formula  space group  functional  volume per atom [A^3/atom]  experimental value
KBO2  I-42d  MACE-MPA-0 (machine-learned potential)  10.3  KBO2 (R-3c): volume = 14.37 Å³/atom (diffraction)
titanium aluminum nitride Ti6Al2N  P-3m1, trigonal  DFT-HSE06  14.9  -